Computed values

tetragonal InPS4 in I-4; GW (G0W0 from r²SCAN); computed E_g^dir 4.12 eV; spectral weight of the quasiparticle peak at the VBM 0.76; quasiparticle weight at the conduction band minimum 0.79; computed band gap including spin-orbit coupling 3.95 eV; computed smallest same-k valence-to-conduction gap with SOC 4.13 eV [measured: band gap = 3.44 eV]
Lu6WO12 in R-3; HSE06; computed E_g^dir 4.42 eV; computed band gap including spin-orbit coupling 4.24 eV; computed smallest same-k valence-to-conduction gap with SOC 4.31 eV